DFT results

phonons at Γ and the response to a field (r2SCAN+rVV10) run on GaZn2AgSe2S2 in No. 8 finished: DC dielectric constant specified in the AMSET settings = 9.8, effective polar optical phonon energy ħω_po = 29 meV
r2SCAN meta-GGA run on In2MgO4 in No. 62 finished: volume per atom = 11.8 Å3/atom
HSE06 hybrid DFT run on Pb2Be2AsP3 in No. 5 finished: theoretical minimum direct energy gap = 0.70 eV
r2SCAN+rVV10 run on Sc3Se2S2 in No. 12 finished: a-axis plasma energy ħω_p = 2.66 eV, b-axis plasma frequency = 3.82 eV, c-axis plasma frequency = 2.92 eV, highest Drude plasma frequency along any direction = 3.82 eV
Meep, on r2SCAN+rVV10 run on Sn4In2NiEr2 in No. 65 finished: wire-grid polarizer extinction ratio at 365 nm = 30.7 dB, wire-grid transmission for the passed polarisation at 365 nm = 68 %
r2SCAN, quasi-harmonic to first order run on Al2Zn in No. 164 finished: mean linear thermal expansion coefficient at room temperature from r2SCAN = 19.97 ×10⁻⁶ K⁻¹, r2SCAN-calculated mean Grüneisen constant at room temperature = 2.11, r2SCAN thermal pressure coefficient at room temperature = 5.24 MPa/K
perturbation theory (r2SCAN) run on wurtzite ZnTe, temperature: 600, bands: hse06, carriers: holes, doping: 19 finished: clamped-ion permittivity ε_∞ used for AMSET transport calculations = 7.6
r2SCAN meta-GGA run on Fe3Mn in No. 221 finished: D_calc = 7.81 g cm⁻³, decomposition energy (negative if stable) = 112 meV atom⁻¹, cohesive energy per atom = 4.19 eV atom⁻¹, DOS(E_F) = 0.50 per eV per atom
r2SCAN+rVV10 run on Cd2ZnTe3 in Imm2, (132) surface finished: surface energy = 0.39 J m⁻²
r2SCAN+rVV10 run on Sc5SiTe4 in No. 166 finished: compression modulus = 72 GPa
r2SCAN meta-GGA run on α-SnSe in No. 62 finished: r2SCAN electron-phonon coupling constant λ at a doping of 0.05 holes per atom = 1.162, ω_log (r2SCAN, 0.05 holes/atom) = 6.9 meV, r2SCAN-based critical temperature for superconductivity in anisotropic theory under p-type doping of 0.05 holes per atom = 8.3 K, SC transition temperature (r2SCAN, hole-doped, 0.05 h⁺/atom) = 7.1 K
DFT (PBEsol) run on Y2Ge5 in No. 59 finished: compression modulus = 82 GPa
HSE06 hybrid DFT run on FeBaTeO6 in No. 5 finished: theoretical bandgap energy = 2.02 eV
r2SCAN meta-GGA run on PtGe2 in No. 58, (101) face finished: surface energy = 0.96 J m⁻²
r2SCAN meta-GGA run on trigonal BaSi2 in No. 164 finished: D_calc = 4.17 g cm⁻³, decomposition energy (negative if stable) = 41 meV atom⁻¹, DOS(E_F) = 0.28 per eV per atom [experiment: density = 4.26 g/cm³ (high-pressure form, EuGe2 type)]
HSE06 hybrid DFT run on SnHgRb2Te4 in No. 121 finished: theoretical minimum direct energy gap = 1.58 eV
HSE06 hybrid DFT run on Zn4CdS5 in No. 82 finished: theoretical minimum direct energy gap = 3.04 eV [experiment: Zn4CdS5 (alloy, F-43m): band gap = 3.25 eV (film, 190 nm, optical absorption)]
r2SCAN meta-GGA run on Nb7SrO9 in No. 123 finished: compression modulus = 216 GPa
r2SCAN meta-GGA run on SnCs2Br6 in No. 225, (110) face finished: surface energy = 0.11 J m⁻²
r2SCAN meta-GGA run on Ga2Ti6O in No. 225 finished: D_calc = 5.55 g cm⁻³, decomposition energy (negative if stable) = 27 meV atom⁻¹, cohesive energy per atom = 5.02 eV atom⁻¹
r2SCAN meta-GGA run on Rh3LaP in No. 107, (110) face finished: E_vac − E_F = 3.74 eV
Meep, on r2SCAN run on Al5Pd2Sr in No. 99 finished: photomask dense-line image contrast = 94.5 %, reticle-induced offset in best focus between two pitches = 14.7 nm
r2SCAN+rVV10 run on SnTe3 in P4/mmm finished: volume per atom = 31.8 Å3/atom
r2SCAN meta-GGA run on ZnMgO2 in No. 156 finished: largest principal value of the r2SCAN BTE lattice thermal conductivity tensor at room temperature = 51.33 W m-1 K-1
HSE06 hybrid DFT run on Mg3Se2S in No. 36 finished: volume per atom = 25.1 Å3/atom
r2SCAN meta-GGA run on PdNb3 in No. 223, (221) face finished: E_vac − E_F = 3.90 eV
r2SCAN meta-GGA run on CsTe2O6 in No. 166 finished: D_calc = 5.66 g cm⁻³, decomposition energy (negative if stable) = -98 meV atom⁻¹, cohesive energy per atom = 3.76 eV atom⁻¹
HSE06 hybrid DFT run on ZrMgN2 in No. 141 finished: κ_ph(300 K) along a from HSE06 Boltzmann transport calculations = 13.53 W m-1 K-1, lattice contribution to the thermal conductivity along b at room temperature (Boltzmann transport, HSE06 hybrid functional) = 13.53 W m-1 K-1, lattice thermal conductivity along the c axis at room temperature (BTE, HSE06) = 11.04 W m-1 K-1, phonon MFP at 50% of cumulative κ_L at room temperature from the HSE06 Boltzmann transport equation = 104.9 nm, isotropic average of κ_l at room temperature in the absence of isotopic disorder (HSE06 Boltzmann transport calculation) = 12.98 W m-1 K-1, fractional four-phonon scattering rate Γ_4/Γ_tot of heat-carrying phonons at room temperature from the HSE06 Boltzmann transport equation (BTE) = 10.2 %
Eliashberg theory (on r2SCAN's linear response, with PBEsol's spin-orbit correction) run on CuAl2-type Ta2Ni in I4/mcm finished: clean-limit coherence length (r2SCAN, with any SOC correction) = 156 nm, r2SCAN λ⟨ω²⟩ with spin-orbit correction where applied = 166 meV², logarithmic average phonon frequency ω_log in r2SCAN, including any spin-orbit correction = 14.5 meV
HSE06 hybrid DFT run on Cu2GaAlSe2S2 in C2 finished: theoretical bandgap energy = 2.18 eV
r2SCAN meta-GGA run on Nd3N2 in No. 164 finished: volume per atom = 21.5 Å3/atom
r2SCAN+rVV10 run on AlCa3Sb3 in No. 62 finished: volume per atom = 29.3 Å3/atom